Simulation summary

PBE run on WMo3S8 in Pmm2, +1% biaxial strain in the (010) plane finished: calculated minimum direct band gap = 1.438 eV
PBEsol run on 30R-ZnS in R3m, started as R3m (form 1) finished: calculated minimum direct band gap = 2.098 eV; vs observed: ZnS (zincblende, F-43m): band gap = 3.66 eV (300 K)
r²SCAN run on YN in Fm-3m, on the lattice of LuN finished: calculated minimum direct band gap = 0.739 eV; vs observed: unstrained YN (Fm-3m): smallest direct gap = 1.45 eV (powder, optical absorption edge)
PBE0 run on tetragonal Hf2ZrTiO8 in I-4, no. 82 finished: calculated minimum direct band gap = 5.949 eV
PBE0@PBE run on orthorhombic SnWO5 in Pmn21, no. 31, biaxially strained by -3% in the (010) plane finished: calculated minimum direct band gap = 3.711 eV
PBE run on LaBiAl2O6 in R32, +1.5% biaxial strain in the (0001) plane, other dimensions held finished: calculated minimum direct band gap = 2.642 eV
HSE06 run on tetragonal PbTi2SnO6 in P4/mmm, no. 123, at 3 gigapascals finished: calculated minimum direct band gap = 2.260 eV
PBE run on tetragonal LiInO2 in I41/amd, no. 141, biaxially strained by -1.2% in the (001) plane finished: calculated minimum direct band gap = 2.338 eV
HSE06@PBE run on tetragonal MgSnO2 in P4mm, no. 99, at 6 gigapascals finished: calculated minimum direct band gap = 2.306 eV
LDA run on AsF5 in I4/m, at 1 GPa finished: calculated minimum direct band gap = 3.641 eV
HSE06@PBE run on tetragonal SrPbSn2O6 in P4/mmm, no. 123 finished: calculated minimum direct band gap = 3.631 eV
LDA run on Ga2NCl in P-6m2 finished: calculated minimum direct band gap = 0.588 eV